formula; symmetry; method; result; observed
Ca4 Ni4 Sn3; No. 63; DFT (r2SCAN); density of states at the Fermi level with spin-orbit coupling 0.49 per eV per atom; -
As1 F6 K1 Rb2; No. 225; DFT (r2SCAN); "⟨q_Bader⟩(Rb) 0.92 e; ⟨q_Bader⟩(K) 0.88 e; ⟨q_Bader⟩(As) 2.02 e; ⟨q_Bader⟩(F) -0.79 e"; -
Co2 Gd2 I1; No. 187; DFT (r2SCAN); "Vzz at the Gd nucleus 1.21 ×10²¹ V/m²; asymmetry parameter of the electric field gradient at Gd 0.00; Gd quadrupolar coupling magnitude 37.1 MHz; highest zero-field quadrupole resonance frequency of the Gd nuclei 18.5 MHz; Vzz at the I nucleus 14.5 ×10²¹ V/m²; asymmetry parameter of the electric field gradient at I 0.00"; -
Mo2 V1; No. 139; DFT (r2SCAN); "single-crystal elastic constant C11 452 GPa; single-crystal elastic constant C12 144 GPa; single-crystal elastic constant C13 151 GPa; single-crystal elastic constant C33 449 GPa; single-crystal elastic constant C44 78.3 GPa; single-crystal elastic constant C66 81.0 GPa"; -
B4 Fe2 Mo1; No. 71; DFT (r2SCAN); "shear modulus G 193 GPa; tensile modulus 465 GPa; Poisson coefficient 0.20; ρ 7.11 g/cc; bulk modulus (K) 261 GPa; universal anisotropy index (5G_V/GR + KV/KR − 6) 0.07"; Young's modulus = 404 GPa (nanoindentation)
Ga2 Rh1 Y6; No. 189; DFT (r2SCAN); "plasma energy ħω_p 1.60 eV; RMS Fermi velocity 2.53 ×10⁵ m/s; bulk resistivity × electron mean free path 55.8 ×10⁻¹⁶ Ω m²; lowest plasma frequency ωp 1.44 eV; highest plasma frequency ωp in any direction 1.89 eV; ρ0λ along the best axis 38.3 ×10⁻¹⁶ Ω m²"; -
As4 Ca3 Ni3 O16; No. 14; r2SCAN+U; "energy above hull (E_hull) 31 meV per atom; ρ 4.12 g/cc"; -
SrNi2Ir; R3m; DFT (r2SCAN); "magnitude of ms(Ni) with SOC 0.34 μB; magnitude of ms(Ir) with SOC 0.31 μB; total ms (with SOC) 0.89 μB per formula unit"; -